First-principles data

Task: estimate the GGA-PBEsol result for rhombohedral C₂MgN₄Zn in No. 166 (SL with (m, n) = (1, 1)).
Answer: volume per atom 11 Å³ per atom

Q: What does r²SCAN give for tetragonal HgSnSr₂ in No. 123?
A: The unit cell dimension a is 5.687 angstrom, the unit cell dimension c is 4.020 angstrom, the ρ is 6.316 g/cc, the mean nearest-neighbour distance is 3.482 angstrom and the mean Sr–neighbor distance (8 nearest neighbors) is 3.482 angstrom.

Task: estimate the PBEsol+SOC result for monoclinic BiSbTe₂U₂ in No. 11 (SL with (m, n) = (2, 2)).
Answer: calculated energy gap 0.0 eV

Q: What does r²SCAN give for monoclinic BaGeSi in No. 13 (SL with (m, n) = (2, 2))?
A: The formation enthalpy is -0.5 eV per atom.

Task: estimate the r²SCAN result for monoclinic RbSScSe in No. 7 (SL with (m, n) = (2, 2)) (remark: doubtful).
Answer: conduction-band effective mass 0.84 m0

Q: What does TM give for orthorhombic AgCoRh in No. 25?
A: The average DOS within approximately ±0.4 eV of the Fermi level is 1.006 states/eV per atom, the spin polarisation of the electronic states near the Fermi level is -33.38 % and the max. atomic spin moment m_s is 1.986 μB.

Task: estimate the SevenNet-l3i5 (machine-learned potential) result for orthorhombic Cu₂O₃Pb in No. 59.
Answer: Debye temperature (elastic) 203.2 K

Task: estimate the PET-OMat-S (machine-learned potential) result for tetragonal Ag₄Al₂MnZn in No. 123.
Answer: formation enthalpy 0.0 eV per atom

Task: estimate the r²SCAN result for monoclinic Hf₂Si₄TiZr in No. 6.
Answer: average DOS within approximately ±0.4 eV of the Fermi level 0.299 states/eV per atom

Task: estimate the TASK result for tetragonal germanium(IV) oxide.
Answer: median of the optical transition energies 13.09 eV

Q: What does r²SCAN give for Cu3Au-type Pt₃Ti?
A: The volume per atom is 15 Å³ per atom.
Measurements on it find a volume of 14.80 Å³/atom (diffraction).

Task: estimate the HSEsol result for orthorhombic BiCoGaInLa in No. 47 (SL with (m, n) = (1, 1)).
Answer: average DOS within approximately ±0.4 eV of the Fermi level 0.400 states/eV per atom, Voigt–Reuss–Hill shear modulus 34.19 GPa, E_VRH 89.48 GPa, VRH Poisson's ratio 0.308, polycrystalline longitudinal sound velocity 3.812 km s⁻¹ and aggregate shear-wave velocity V_S 2.006 km s⁻¹

Q: What does HSEsol give for cubic niobium-three-tin?
A: The calculated energy gap is 0.0 eV.
As measured, Nb3Sn (Pm-3n) has a band gap of 0 eV (A15, a metal, no gap).

Q: What does GGA-PBEsol give for GdZn2Ge2 in I4/mmm?
A: The average DOS within approximately ±0.4 eV of the Fermi level is 0.600 states/eV per atom, the spin polarisation of the electronic states near the Fermi level is -48.09 % and the max. atomic spin moment m_s is 6.742 μB.

Task: estimate the r2SCAN+D3(BJ) result for orthorhombic AsMoP in No. 26 (SL with (m, n) = (1, 1)).
Answer: formation enthalpy -0.4 eV per atom

Task: estimate the mBEEF result for hexagonal yttrium disilicide (YSi₂) in No. 191.
Answer: average DOS within approximately ±0.4 eV of the Fermi level 0.512 states/eV per atom